Calculated properties

HfZr3O8 (space group P-4m2) (+2.4% uniaxial strain along [110]) was studied in r²SCAN, where its a-axis length equals 3.625 angstrom, its length of lattice vector c equals 10.40 angstrom, its crystal density equals 7.053 g/cc, its mean nearest-neighbour distance equals 2.078 angstrom, its shortest bond length from Zr to its first coordination sphere equals 2.081 angstrom and its distance from zirconium to the furthest atom in its first coordination sphere equals 2.081 angstrom. Within rev-vdW-DF2, MoTe4Zr (space group P-6m2, hexagonal) ((0001)-plane biaxial strain: +1.5%) is found to have an a-axis length of 3.768 angstrom, a length of lattice vector c of 13.84 angstrom, a crystal density of 6.807 g/cc, a mean nearest-neighbour distance of 2.838 angstrom, a shortest bond length from Mo to its first coordination sphere of 2.784 angstrom and a distance from molybdenum to the furthest atom in its first coordination sphere of 2.784 angstrom. hafnium titanate (HfTiO4) (space group Pc, monoclinic) ((001)-plane biaxial strain: -0.5%) was studied in GGA-PBE, where its a-axis length equals 4.952 angstrom, its lattice parameter b equals 4.960 angstrom, its length of lattice vector c equals 5.390 angstrom, its crystal density equals 7.329 g/cc, its mean nearest-neighbour distance equals 1.919 angstrom and its shortest bond length from O to its first coordination sphere equals 1.842 angstrom. Experiment gives unstrained HfTiO4 (Pbcn) a density of 7.21 g/cm³. H3LiNbO (space group P-1, triclinic) was studied in GGA-PBE, where its a-axis length equals 4.663 angstrom, its lattice parameter b equals 5.118 angstrom, its length of lattice vector c equals 5.606 angstrom, its crystal density equals 3.171 g/cc and its mean nearest-neighbour distance equals 1.903 angstrom. O7TaY3 (space group Cmcm, orthorhombic) ((001)-plane biaxial strain: -1%) was studied in GGA-PBE, where its a-axis length equals 7.380 angstrom, its lattice parameter b equals 10.44 angstrom, its length of lattice vector c equals 7.564 angstrom, its crystal density equals 6.377 g/cc, its mean nearest-neighbour distance equals 2.096 angstrom and its shortest bond length from Y to its first coordination sphere equals 2.190 angstrom. barium manganese arsenide (BaMn2As2) (space group I4/mmm, tetragonal) ((110)-plane biaxial strain: +1%) was studied in GGA-PBEsol, where its a-axis length equals 4.012 angstrom, its length of lattice vector c equals 13.15 angstrom, its crystal density equals 6.230 g/cc, its mean nearest-neighbour distance equals 2.639 angstrom, its shortest bond length from As to its first coordination sphere equals 2.454 angstrom and its distance from arsenic to the furthest atom in its first coordination sphere equals 2.454 angstrom. When unstrained BaMn2As2 (tetragonal ThCr2Si2-type, I4/mmm) is measured, a = 4.168, c = 13.468 Å (300 K, neutron powder diffraction). Within GGA-PBE, tantalum pentoxide (Ta2O5) (space group Pmmn, orthorhombic) is found to have an a-axis length of 3.870 angstrom, a lattice parameter b of 13.13 angstrom, a length of lattice vector c of 3.905 angstrom, a crystal density of 7.398 g/cc, a mean nearest-neighbour distance of 1.923 angstrom and a shortest bond length from O to its first coordination sphere of 1.884 angstrom. Experiment gives Ta2O5 (rhombic) a density of 8.2 g/cm³. Hg2Te3Zn (space group C2, monoclinic) (+0.5% uniaxial strain parallel to [001]) was studied in GGA-PBEsol, where its a-axis length equals 7.438 angstrom, its lattice parameter b equals 4.562 angstrom, its length of lattice vector c equals 10.10 angstrom, its crystal density equals 8.239 g/cc, its mean nearest-neighbour distance equals 2.687 angstrom and its shortest bond length from Hg to its first coordination sphere equals 2.730 angstrom.